DFT results

Q: What does DFT (PBE) give for PbTe (space group Fm-3m)?
A: The calculated Eg is 0.65 eV.
Measurements on it find a band gap of 0.32 eV (rock salt, 300 K).

Task: estimate the revPBE result for ordered Hf₀.₅Ti₀.₅S₂ (space group P-4m2) (remark: doubtful: it includes the strain energy of another functional's geometry).
Answer: ΔEf -1.03 eV/atom

Task: estimate the PBE+U result for CuCo7V4O16 (space group Pmm2).
Answer: net magnetization 0.07 Bohr magnetons per atom

Q: What does DFT (r2SCAN) give for Sr2HfRuO6 (space group P4/mbm) (+2% biaxial strain in the (001) plane)?
A: The unit-cell edge length a is 5.705 Å, the cell parameter along the c axis is 8.063 Å, the density is 6.971 g/cm^3, the mean nearest-neighbor separation is 2.142 Å, the shortest bond length from Ru to its first coordination sphere is 1.989 Å and the maximum distance from Ru to its first-shell neighbors is 2.019 Å.

Q: What does DFT (PBE) give for fcc Fe (space group Fm-3m) (remark: not the ground state; doubtful)?
A: The Hill shear modulus is 141.0 GPa, the polycrystalline Young's modulus (Hill) is 336.0 GPa, the elastic stiffness constant C11 is 306.1 GPa, the elastic stiffness constant C12 is 119.3 GPa, the elastic stiffness constant C44 is 185.8 GPa and the Poisson's ratio from the Hill-averaged bulk and shear moduli is 0.192.
When it is measured, the Young's modulus is 120 GPa (austenite (fcc), 1185 K, dynamic technique), the C11 is 154 GPa (γ (fcc), single crystal, 1428 K, adiabatic, approximate), the C12 is 122 GPa (fcc, 1428 K) and the C44 is 77 GPa (fcc, 1428 K). When Fe (Im-3m) is measured, the shear modulus is 81 GPa (298 K). When Fe (α, Im-3m) is measured, the Poisson's ratio is 0.28 (293 K).

Q: What does DFT (r2SCAN) give for ordered Mg₀.₇₅Zn₀.₂₅Te (space group Cmmm)?
A: The volume per atom is 26.0 Å³/atom.

Q: What does revTPSS give for ordered CdTe₀.₇₅Se₀.₂₅ (space group P-43m)?
A: The mh* (harmonic average over directions) is 0.172 m_e.

Q: What does DFT (PBEsol) give for 21R-SiC (space group R3m) (+3% uniaxial strain along [0001])?
A: The average electron effective mass is 0.52 m_e.
When unstrained SiC (6H, P63mc) is measured, the electron mass is 0.61 m_e.

Task: estimate the DFT (PBEsol) result for CoNiCu₂ (space group P3m1) (-0.8% biaxial strain in the (0001) plane).
Answer: volume per atom 10.8 Å³/atom

Q: What does DFT (LDA) give for tausonite (SrTiO₃) (+1.2% uniaxial strain along [111]) (remark: without LO-TO splitting)?
A: The ω_max(Γ) is 560 cm-1.
In the lab, unstrained SrTiO3 (cubic perovskite, Pm-3m) shows a highest zone-centre phonon of 544 cm⁻¹ (single crystal, 300 K, infrared ellipsometry).

Task: estimate the CHGNet 0.3.0 (machine-learned potential) result for Be₂MgZn₂O₅ (space group Cm) (+3% biaxial strain in the (001) plane).
Answer: volume per atom 10.0 Å³/atom

Task: estimate the LDA+SOC result for NiAgCu₂ (space group P2₁/m) (-3% biaxial strain in the (010) plane) (remark: doubtful).
Answer: mean density of states in a window of roughly ±0.2 eV centred on EF 0.438 states/eV per atom

Task: estimate the Tersoff (force field) result for ordered Si₀.₅Ge₀.₅ (space group P-6m2) (+1.6% uniaxial strain along [11-20], other dimensions held) (remark: without LO-TO splitting).
Answer: ω_max(Γ) 498 cm-1
Experiment gives Si0.5Ge0.5 (diamond-type random alloy, Fd-3m) a highest zone-centre phonon of 490 cm⁻¹ (film, 300 K, Raman scattering).

Task: estimate the hybrid DFT (HSE06) result for CsO₃Cl (space group R3m) (on the lattice of RbO3Cl).
Answer: calculated Eg 6.83 eV

Q: What does optB88-vdW give for BiGaO3 (space group Pm-3m)?
A: The calculated smallest direct gap is 1.891 eV.

Task: estimate the PET-MAD-S 1.6 (machine-learned potential) result for ordered Ta₀.₅Nb₀.₅As₀.₅P₀.₅ (space group Imm2) (-1% biaxial strain in the (001) plane).
Answer: strain energy 3.357 meV atom⁻¹ and average in-plane stress (tensile positive) -3.266 GPa

Q: What does DFT (PBEsol) give for RuMoCN (space group P-6m2)?
A: The unit-cell edge length a is 2.867 Å, the cell parameter along the c axis is 11.09 Å, the density is 9.383 g/cm^3, the mean nearest-neighbor separation is 2.132 Å, the shortest bond length from N to its first coordination sphere is 2.115 Å and the maximum distance from N to its first-shell neighbors is 2.215 Å.

Task: estimate the PBE+D3(BJ) result for Nb₂O₃Se (space group P3m1) (+3% biaxial strain in the (0001) plane).
Answer: relative change in the (0001) interplanar spacing -1.515 %

Task: estimate the DFT (LDA) result for In6TeSe2S3 (space group Cm) (-1.2% uniaxial strain along [100]) (remark: doubtful: the gap is so narrow that the bands may be inverted).
Answer: mh* (harmonic average over directions) 0.093 m_e

Q: What does HSEsol+SOC give for TlBPAs (space group R3m) (on the lattice of InBPAs)?
A: The calculated Eg is 0.00 eV.

Task: estimate the r²SCAN+D3(BJ) result for GeHg₂SnO₅ (space group P3m1) (at 4.5 GPa).
Answer: volume per atom 13.4 Å³/atom

Task: estimate the DFT (PBE) result for MnWF₆ (space group R-3) (+1.6% biaxial strain in the (0001) plane).
Answer: net magnetization 0.38 Bohr magnetons per atom

Q: What does DFT (LDA) give for Pb₂PdO₃ (space group Immm)?
A: The mean density of states in a window of roughly ±0.2 eV centred on EF is 0.147 states/eV per atom.

Q: What does DFT (PBEsol) give for ordered Ta₀.₅Nb₀.₅As₀.₂₅P₀.₇₅ (space group C2) (-3% uniaxial strain along [010])?
A: The volume per atom is 15.7 Å³/atom.